Simulation summary

| Compound | Symmetry | System | Theory | Remark | Result | experimental value |
|---|---|---|---|---|---|---|
| CrAlO2Cl2 | Pmm2 | under uniaxial strain of +3% in the [010] direction, other dimensions fixed | HSE06 | - | theoretical band-gap energy 3.7 eV | - |
| Cr3S4 (chromium sulfide) | - | nanosheet, in the unit cell of Cr3Se4 | WC | - | net magnetic moment μ 1.4 μB per atom | - |
| Zr2RuN3 (zirconium ruthenium nitride) | P-3m1 | - | WC | - | DOS within ~0.2 eV of EF 0.334 states/eV per atom | - |
| MgZnTi2O6 (magnesium zinc titanium oxide) | R3 | biaxially strained by -0.5% in the (0001) plane | PBE+U | doubtful: it includes the strain energy of another functional's geometry | ΔE vs. the undeformed cell 1.363 meV atom⁻¹ | - |
| 1T-HfSe2 | P-3m1 | P = 4 GPa | vdW-DF-C09 | - | cell volume per atom 22 Å³/atom | - |
| ordered Ga0.5Al0.5N | Cm | biaxially strained by +1.2% in the (001) plane | PBE | - | mh* (harmonic average over directions) 0.697 m0; ΔE vs. the undeformed cell 3.439 meV atom⁻¹; mean biaxial stress (tension positive) 4.152 GPa | - |
| LuScO2Cl2 | P4mm | - | SevenNet-l3i5+D3(BJ) (machine-learned potential) | doubtful: it relaxed to a cell whose proportions differ from the given one's by over 8% | stiffness matrix element C44 11.18 GPa; ν (Hill average) 0.344 | - |
| Fe3CoNi8 | Pmmm | -1.5% biaxial strain in the (100) plane | MACE-MPA-0 (machine-learned potential) | - | cell volume per atom 11 Å³/atom | - |
| ordered SnS0.25Se1.75 | Pm | in the unit cell of Mo4SSe7 | PBE+D3(BJ) | - | theoretical band-gap energy 0.0 eV | - |
| MoSSe | P-3m1 | P-3m1 atomic arrangement with 25% mixed pairs | PBE+D3(BJ) | - | cell volume per atom 18 Å³/atom | - |
| BaPbSn2O6 (barium lead tin oxide) | P4/mmm | - | r²SCAN | doubtful: it includes the strain energy of another functional's geometry | formation energy from the elements -2.1 eV/atom | - |
| Ti-Mo-Ga compound Ti3Mo3Ga4 | Amm2 | - | r²SCAN | doubtful: it includes the strain energy of another functional's geometry | formation energy from the elements -0.4 eV/atom | - |
| Zr3NbC4 (zirconium niobium carbide) | Pm-3m | - | PBEsol | - | DOS within ~0.2 eV of EF 0.230 states/eV per atom | - |
| TaCrN2 (tantalum chromium nitride) | P4/mmm | - | r²SCAN | - | formation energy from the elements -1.0 eV/atom | - |
| rhombohedral LaGaO3 | R-3c | biaxially strained by +0.75% in the (0001) plane | MACE-MPA-0 (machine-learned potential) | - | cell volume per atom 12 Å³/atom | unstrained LaGaO3 (R-3c): volume = 11.91 Å³/atom (diffraction) |
| InGaAl4N6 (indium gallium aluminum nitride) | Cm | - | PBE | - | average electron effective mass 0.24 m0 | - |
| Sc2TaNbO8 (scandium tantalum niobium oxide) | P2 | uniaxial strain ε = +2.4% along [100] | MACE-MPA-0 (machine-learned potential) | - | ΔE vs. the undeformed cell 3.337 meV atom⁻¹; tension-positive uniaxial stress 3.815 GPa | - |
| cubic perovskite CsGeI3 | - | - | AM05 | - | cell volume per atom 41 Å³/atom | CsGeI3 (R3m): volume = 42.79 Å³/atom (293 K, diffraction) |
| Cs2CuCrO4 (cesium copper chromium oxide) | Cmc2_1 | - | r²SCAN | - | net magnetic moment μ 0.1 μB per atom | - |
| Fe2Ge3 | P-4c2 | - | MACE-MPA-0 (machine-learned potential) | without LO-TO splitting | highest phonon wavenumber at q = 0 (without LO–TO splitting) 294 cm^-1 | - |
| Co-Au-In compound CoAuIn3 | P3m1 | - | MACE-MPA-0 (machine-learned potential) | - | B0 86 GPa | - |
| AuO2 (gold oxide) | P4_2/mnm | - | r2SCAN+rVV10 | doubtful: it includes the strain energy of another functional's geometry | formation energy from the elements 0.0 eV/atom | - |
| TiPdZn2 | Fm-3m | +2.4% uniaxial strain along [110], other dimensions held | PBEsol | - | average nearest-neighbor distance ⟨dNN⟩ 2.633 angstrom; shortest Zn–neighbor distance in the first coordination shell 2.632 angstrom; d_max from Zn to its first coordination shell 2.680 angstrom | - |
| Fe-Co-Mn-Ni compound Fe5Co2MnNi2 | P4/mmm | uniaxial strain ε = -3% along [100] | MEAM (force field) | - | cell volume per atom 12 Å³/atom | - |